{"compound": "LuTaO4 (lutetium tantalate)", "space_group": "I-4m2", "method": "GGA-PBE", "elastic tensor component C44 [GPa]": 4.38}
{"compound": "rock-salt lanthanum antimonide", "space_group": "Fm-3m", "method": "GGA-PBE", "mean atomic volume [A^3/atom]": 35, "measured": "volume = 34.17 Å³/atom (diffraction)"}